Calculated properties

Q: What does r2SCAN give for N6 Sc5 Y1 (Pmmm) (biaxially strained by -1.6% in the (001) plane)?
A: The maximum first-shell Y–neighbour separation r_max is 2.362 Å and the strain perpendicular to the (001) plane is 0.781 %.

Task: estimate the HSE06 result for Al1 Ga1 O6 Sc2 (R3) (under biaxial strain of +2.4% in the (0001) plane, other dimensions fixed).
Answer: calculated smallest valence-to-conduction band gap at the same k-point 5.898 eV

Task: estimate the PBE result for Al1 Au1 Mn2 (Pmmm) (biaxially strained by +0.75% in the (001) plane).
Answer: average DOS within approximately ±0.2 eV of the Fermi level 0.721 states/eV per atom, average electron speed at the Fermi level 3.292 10⁵ m/s, spin polarisation in the vicinity of the Fermi level -48.71 % and largest single-site spin moment (m_max) 3.336 μ_B

Task: estimate the LDA result for γ-Ge₃N₄ (Fd-3m) (biaxially strained by +2% in the (111) plane).
Answer: strain energy 13.69 meV per atom and ⟨σ∥⟩ (tension positive) 11.52 GPa

Q: What does LDA give for Cd1 S2 Zn1 (F-43m)?
A: The mean atomic volume is 21.5 Å³/atom.

Q: What does LAK give for C4 Pt1 Sn1 Ta4 (P3m1) (under 1.5 GPa pressure)?
A: The mean atomic volume is 16.2 Å³/atom.

Q: What does PBE give for Cd1 Mn1 Se1 Te1 (R-3m) (remark: doubtful: it relaxed to a cell whose proportions differ from the given one's by over 8%)?
A: The average DOS within approximately ±0.2 eV of the Fermi level is 0.287 states/eV per atom, the spin polarisation in the vicinity of the Fermi level is 35.97 % and the largest single-site spin moment (m_max) is 4.813 μ_B.

Q: What does PBE give for Ni5 Te8 (C2/m)?
A: The E_f is -0.22 eV per atom.

Task: estimate the rev-vdW-DF2 result for Zr2SSe3 (P-3m1) (P-3m1 order with 25% unlike pairs).
Answer: density ρ 5.083 g/cm3, mean nearest-neighbor separation 2.652 Å, cell length a 3.741 Å and unit-cell edge length c 24.33 Å

Q: What does PBE give for Hf1 N5 Ti4 (R-3m)?
A: The lowest optical phonon frequency at Γ (imaginary shown as negative) is 107.0 1/cm.

Task: estimate the HSE06 result for anatase (TiO₂) (uniaxial [001] strain of +1%).
Answer: calculated smallest valence-to-conduction band gap at the same k-point 3.992 eV
In the lab, unstrained TiO2 (anatase, I41/amd) shows a smallest direct gap of 3.5 eV.

Q: What does MACE-MPA-0 (machine-learned potential) give for MoAg (P-6m2)?
A: The lowest optical phonon frequency at Γ (imaginary shown as negative) is 68.73 1/cm.

Task: estimate the LDA result for Ge1 Ir1 Ni1 Si1 (Pmc2₁) (ε = +3.6% along [001], all other strain components zero).
Answer: average DOS within approximately ±0.2 eV of the Fermi level 0.357 states/eV per atom and uniaxial stress (tension positive) 11.60 GPa

Q: What does GLLB-SC give for Mo1 S3 Se3 W2 (Cm) (biaxially strained by +0.75% in the (001) plane)?
A: The calculated smallest valence-to-conduction band gap at the same k-point is 1.827 eV.

Task: estimate the PBE result for Ba1 Ca1 O6 Ti2 (P4/mmm) (biaxially strained by +4.5% in the (110) plane).
Answer: strain energy 47.05 meV per atom and ⟨σ∥⟩ (tension positive) 12.80 GPa

Task: estimate the PBE result for ScNbO4 (Cmmm) (+1.5% uniaxial strain along [010]).
Answer: maximum first-shell O–neighbour separation r_max 2.211 Å and mean ε_trans -0.172 %

Q: What does PET-OMAD-S (machine-learned potential) give for Al1 Ga1 In3 N8 Y3 (Cm)?
A: The mean atomic volume is 12.3 Å³/atom.

Task: estimate the PBEsol result for Ga1 N1 (uniaxial [1-100] strain of +1.2%).
Answer: cell length a 3.207 Å, unit-cell edge length c 5.173 Å, density ρ 6.083 g/cm3, mean nearest-neighbor separation 1.948 Å, shortest center-to-vertex distance in the Ga coordination polyhedron 1.948 Å and maximum first-shell Ga–neighbour separation r_max 1.954 Å
When unstrained Ga1 N1 (hexagonal, P63mc) is measured, a = 3.189, c = 5.182 Å (300 K) and the density is 6.07 g/cm³.

Q: What does PBEsol give for In2 La1 O6 Sb1 (R32)?
A: The hole conductivity effective mass (directional harmonic mean) is 1.532 m_0.

Task: estimate the r2SCAN result for Ge5 Si2 Sn1 (R3m) (biaxially strained by -1.5% in the (0001) plane).
Answer: average DOS within approximately ±0.2 eV of the Fermi level 0.047 states/eV per atom

Q: What does PBEsol give for ScInN2 (C2/m) (+2% biaxial strain in the (001) plane)?
A: The cell length a is 14.39 Å, the cell parameter along the b axis is 3.313 Å, the unit-cell edge length c is 6.340 Å, the density ρ is 6.378 g/cm3, the mean nearest-neighbor separation is 2.266 Å and the shortest center-to-vertex distance in the In coordination polyhedron is 2.320 Å.

Task: estimate the r2SCAN result for P1 Y1 (Fm-3m).
Answer: average DOS within approximately ±0.2 eV of the Fermi level 0.081 states/eV per atom

Q: What does MACE-MPA-0 (machine-learned potential) give for C1 Cd2 (Fm-3m)?
A: The mean atomic volume is 17.4 Å³/atom.

Task: estimate the HSE06@PBE result for CaRh2O4 (Fd-3m).
Answer: calculated energy band gap 2.87 eV

Task: estimate the PBEsol result for Hf2 S1 (P6₃/mmc) (biaxially strained by -2.4% in the (0001) plane).
Answer: mean atomic volume 18.2 Å³/atom

Q: What does LDA give for Cd2AsBr (R-3m) (remark: without LO-TO splitting)?
A: The highest phonon wavenumber at q = 0 (without LO–TO splitting) is 152 1/cm.

Q: What does PBE give for Ba2 O6 Ti1 Zr1 (P4/mmm)?
A: The E_f is -3.18 eV per atom.

Task: estimate the PET-OMat-S (machine-learned potential) result for Co5 Fe4 Ni1 (P4/mmm) (uniaxial [100] strain of -3%).
Answer: strain energy 2.560 meV per atom and uniaxial stress (tension positive) -2.430 GPa

Task: estimate the PBEsol result for Hg5 Mg1 S6 (P3m1).
Answer: E_f -0.38 eV per atom

Task: estimate the SevenNet-l3i5+D3(BJ) (machine-learned potential) result for Ba1 Mg1 Se1 Te1 (R3m).
Answer: lowest optical phonon frequency at Γ (imaginary shown as negative) 76.33 1/cm

Q: What does LDA give for In3Al2P5 (R3m) (+2.4% uniaxial strain along [0001])?
A: The calculated energy band gap is 0.83 eV.
Experimentally, In3Al2P5 (alloy, P63mc) has a band gap of 2.23 eV (nanostructure, 300 K, photoluminescence).

Task: estimate the PBE result for C1 F1 K1 O3 Sr1 (P-6m2) (under biaxial strain of +3% in the (11-20) plane, other dimensions fixed).
Answer: calculated smallest valence-to-conduction band gap at the same k-point 3.881 eV
Measurements on unstrained C1 F1 K1 O3 Sr1 (P-6m2) find an optical gap of 6.36 eV (single crystal, UV transmission cut-off wavelength).